DFT results

* Y₆ZnAg (I4/mmm): MACE-MPA-0 (machine-learned potential) shear modulus (Hill average) 23.12 GPa, Young's modulus (Hill average) 59.03 GPa, highest zone-centre vibration of the computed cell 126.1 cm⁻¹, energy of mixing from Y3Zn and Y3Ag in the P4/mmm structure 7.512 meV/atom, Poisson's ratio (Hill average) 0.277, longitudinal speed of sound in a polycrystal 3.799 km/s
* In₂GaAlSb₂AsP (Cm): DFT (PBEsol) energy of formation -0.17 eV per atom
* Cu₂ZnGeTe₃Se (P1): hybrid DFT (HSE06) energy of mixing from Cu2ZnGeTe4 and Cu2ZnGeSe4 in the I-4 structure 10.49 meV/atom
* Rb₂KTlI₄ (P2/m): hybrid DFT (HSE06) calculated smallest direct gap 4.318 eV
* VWAgPt (Pmmm): hybrid DFT (HSE06) volume 15.0 Å³ per atom
* LiSrBi (P4/nmm): DFT (PBEsol) volume 28.5 Å³ per atom
* PbSi₇C₂Ge₆ (Imm2), +0.8% uniaxial deformation along [001]: DFT (PBEsol) volume 18.6 Å³ per atom
* Sc₄Pd₃PtBi₄ (P4̄3m): hybrid DFT (HSE06) volume 22.5 Å³ per atom
* FeN₄ (P1̄), -2% biaxial strain parallel to (001): DFT (r2SCAN) net moment 0.00 μB per atom
* Hf₂SiGe (Pmn2₁): DFT (r2SCAN) volume 17.5 Å³ per atom
* BaPdCdGa (R3m), +1% uniaxial deformation along [0001]: DFT (r2SCAN) density of states within about 0.2 eV of the Fermi level 0.571 states/eV per atom, mean Fermi velocity 5.147 10⁵ m/s, energy relative to the unstrained cell 0.215 meV/atom, uniaxial stress, positive in tension 0.349 GPa
* akimotoite (MgSiO₃), applied [112̄0]–[0001] shear of +4.5%: DD-RSH-CAM calculated band gap 10.35 eV [experiment: unstrained MgSiO3 (enstatite, Pbca): band gap = 8.8 eV (300 K, normal-incidence specular reflectance)]
* TiZn₂ (P3̄m1): optB86b-vdW density of states within about 0.2 eV of the Fermi level 0.612 states/eV per atom
* CaPtP (P6₃/mmc): revTPSS calculated band gap 0.00 eV
* MgCd4S5 (R3m), -2.4% biaxial strain in the (11-20) plane: PET-MAD-S 1.6 (machine-learned potential) energy relative to the unstrained cell 7.466 meV/atom, mean in-plane stress, positive in tension -1.969 GPa
* NbAu (P4/nmm): DFT (r2SCAN) (remark: without LO-TO splitting) top optical phonon 236 cm⁻¹
* Ta₄GaInC₂ (P6̄m2): DFT (PBEsol) energy of formation -0.53 eV per atom
* AuCu (Pmma): CHGNet 0.3.0 (machine-learned potential) volume 14.9 Å³ per atom [experiment: AuCu (P4/mmm): volume = 14.39 Å³/atom (diffraction)]
* Sn₂S₃Te (P3̄m1), +1% biaxial strain parallel to (0001): HSE06+D3(BJ) volume 24.3 Å³ per atom
* BeAl₂Te₃Se (P1), +3% uniaxial deformation along [100]: HISS calculated band gap 2.71 eV
* TaPt2Ag (I4/mmm), on the lattice of HfPt2Ag: DFT (PBEsol) resistivity times mean free path, ρλ (in the basal plane) 22.89 10⁻¹⁶ Ω m², resistivity times mean free path, ρλ (along c) 18.34 10⁻¹⁶ Ω m²
* Zr₂InN (R3m): DFT (LDA) (remark: doubtful: it includes the strain energy of another functional's geometry) energy of formation -1.33 eV per atom
* MgCd₄O₅ (I4̄), -0.75% uniaxial deformation along [001]: hybrid DFT (HSE06) (remark: without LO-TO splitting) top optical phonon 509 cm⁻¹
* InGaSb2 (P-4m2), 4 + 4 superlattice: PET-OMAD-S+D3(BJ) (machine-learned potential) mean lattice thermal conductivity at 300 K 5.824 W/(m K), lattice thermal conductivity across the c axis at 300 K 6.391 W/(m K), lattice thermal conductivity along the c axis at 300 K 4.690 W/(m K), mean lattice thermal conductivity at 300 K with a single isotope of each element 5.866 W/(m K) [experiment: Ga0.5In0.5Sb (alloy, F-43m): thermal conductivity = 0.053 W/(cm K), or 5.3 W/(m K) (polycrystal, 300 K)]